Computed values

formula & symmetry & case & functional & remark & result & experiment \\
\hline
tetragonal lanthanum silver zinc germanide (La$_{2}$AgZn$_{4}$Ge$_{3}$) & P$\bar{4}$m2, #115 & neutral point defect V$_\text{Zn}$ (site 1 of 3), simulation box of 30 atoms & HSE06 hybrid DFT & - & density of states within about 0.4 eV of the Fermi energy 0.267 states/eV per atom & - \\
hexagonal MgCu$_{3}$Ga$_{2}$ intermetallic & P6$_{3}$/mmc, #194 & (10$\bar{1}$0) facet, 3.6 Å thick film & HISS & - & electron work function 4.38 eV & - \\
tetragonal Ba$_{2}$TaS$_{2}$Se$_{2}$ & I4/mmm, #139 & (100) facet, 4.8 Å thick film & HSEsol & doubtful: it includes the strain energy of another functional's geometry & surface energy per unit area 0.52 J/m^2 & - \\
Ti2VSe6 & C2/m & sheet, 2 layers & HISS & - & largest single-site spin moment (m$_{max}$) 1.839 μB & - \\
orthorhombic RbVO$_{3}$ (rubidium metavanadate) & Pbcm, #57 & (010) facet, 22.6 Å thick film & HSE06 hybrid DFT & - & calculated VBM–CBM gap 4.39 eV & bulk RbVO3 (Pbcm): band gap 3.1 eV (powder, 295 K, diffuse reflectance) \\
trigonal HfZr$_{3}$STe$_{7}$ & P3m1, #156 & - & optPBE-vdW & - & density of states within about 0.4 eV of the Fermi energy 0.309 states/eV per atom & - \\
cubic NiO (nickel oxide) & Fm$\bar{3}$m, #225 & point defect Br$_\text{O}$, sublattice concentration 1/16 & r2SCAN meta-GGA & not the ground state & M$_{tot}$ per cell 31 μB; largest single-site spin moment (m$_{max}$) 1.702 μB & - \\
Ta8W & I4/mmm & neutral Ta vacancy (14-fold site), 27-atom cell, W-rich & optPBE-vdW & doubtful: it includes the strain energy of another functional's geometry & defect formation energy 3.42 eV & - \\